Calculated properties

Compound; Symmetry; Method; V/N [Å³/atom]; measured
GeSnO₄; C2; MACE-MPA-0 (machine-learned potential); 20; -
AlScGaInO₆; Cm; MACE-MPA-0 (machine-learned potential); 12; -
In3NPAs; P3m1; PET-OMat-S (machine-learned potential); 24; -
Au₃Ag; P3̄m1; LDA; 16; -
TiSiO₄; Imm2; PBEsol; 21; -
Sn₂CaSrO₆; I4̄2m; MACE-MPA-0 (machine-learned potential); 13; -
Ga₇AlPt₄; P4̄3m; MACE-MPA-0 (machine-learned potential); 18; -
breithauptite (SbNi); P6₃/mmc; PBEsol; 17; volume = 17.28 Å³/atom (diffraction)
InHfC₂; P2/m; PET-OMAD-S (machine-learned potential); 13; -
ZrHfO4; Pmmn; LDA; 11; -
HgCdSTe; R3m; PBEsol; 30; -
Ga₅InN₆; Pm; PET-MAD-S 1.6 (machine-learned potential); 12; -